Simulation summary

PET-OMat-S (machine-learned potential) gives stannite Cu₂CdSnSe₄ [I4̄2m] a mean atomic volume of 25 Å3/atom. Experiment gives it a volume of 24.26 Å³/atom (diffraction).